{"formula": "columbite titanium(IV) oxide", "case": "(001)-plane biaxial strain: -1.5%", "xc": "GFN1-xTB (tight binding)", "volume [Å³ per atom]": 9, "experiment": "unstrained TiO2 (P42/mnm): volume 10.40 Å³/atom (diffraction)"}
{"formula": "MgZn2SeTe2", "sg": "P3m1, No. 156", "case": "+2.4% [0001] uniaxial strain", "xc": "GGA-PBEsol", "volume [Å³ per atom]": 28}